compound & space group & system & method & V/N [Å³ per atom] & measured \\
\hline
Cu$_{2}$CdSiSe$_{2}$Te$_{2}$ & Fmm2 & -2.25% biaxial strain parallel to (100) & HSE06 & 24.7 & - \\
MgSnHfO$_{4}$ & Imma & - & MACE-MPA-0 (machine-learned potential) & 14.5 & - \\
NbAg5Zn4 & P4/mmm & - & HSE06 & 16.3 & - \\
VAu$_{6}$Ni & P4/mmm & - & PBEsol & 16.2 & - \\
Ca$_{2}$SiTe$_{4}$ & P2/m & - & PBEsol & 29.4 & - \\
Sc$_{2}$PtCoGa$_{4}$ & Amm2 & - & PBEsol & 16.0 & - \\
β-HgS & F-43m & -1.2% uniaxial strain along [111] & r2SCAN & 26.1 & unstrained HgS (F-43m): volume = 25.05 Å³/atom (diffraction) \\
CaZnAs & C2/m & - & LDA & 21.2 & - \\
InSb4Te7 & P-3m1 & +1.6% biaxial strain in the (0001) plane & rev-vdW-DF2 & 32.5 & - \\
NiPS$_{3}$ (nickel hexathiohypodiphosphate) & C2/m & [100] axis strained uniaxially by +3% & rev-vdW-DF2 & 18.4 & - \\
SnMg$_{2}$F$_{6}$ & P$\bar{6}$2m & - & r2SCAN & 13.5 & - \\
Ti2I5Br & Amm2, #38 & - & r²SCAN+D3(BJ) & 34.7 & - \\
BaLaMn$_{2}$S$_{5}$ & P4/mmm & - & LDA & 19.9 & - \\
V$_{5}$CoGe$_{2}$ & P$\bar{4}$m2 & - & MACE-MPA-0 (machine-learned potential) & 12.8 & - \\
SC16 gallium monoarsenide & Pa$\bar{3}$ & +1.6% biaxial strain parallel to (001) & r²SCANh & 21.4 & unstrained GaAs (F-43m): volume = 22.59 Å³/atom (diffraction) \\
FeCo$_{4}$In$_{5}$ & P4/mmm & [110] axis strained uniaxially by +0.8% & PBEsol & 14.8 & - \\